Calculated properties

In the lab, TaC (Fm-3m) shows a work function of 3.93 eV (298 K). Calculations on the (110) surface of zincblende tantalum(IV) carbide (15.3 Å film) with DFT-PBE yield a workfunction of 3.83 eV.
Experimentally, bulk In3PAs2 (alloy, F-43m) has a band gap of 0.7 eV (0 K, transmission edge and photoluminescence). With HSEsol, we obtain for the (110) surface of orthorhombic In3PAs2 in C222_1, no. 20 (11.4 Å film) a calculated lowest direct band-gap energy E_dir of 1.577 eV.